DFT (PBEsol) run on NdTeCl (space group #129) finished: volume per atom = 26.1 A^3/atom
DFT (PBEsol) run on ZnK4P2 (space group #166) finished: volume per atom = 33.3 A^3/atom; vs measured: volume = 34.53 Å³/atom (diffraction)
r2SCAN meta-GGA run on TaNb10 (space group C2/m) finished: volume per atom = 18.0 A^3/atom
r2SCAN meta-GGA run on corundum-type vanadium(III) oxide (space group #167) finished: volume per atom = 10.0 A^3/atom; vs measured: volume = 9.91 Å³/atom (diffraction)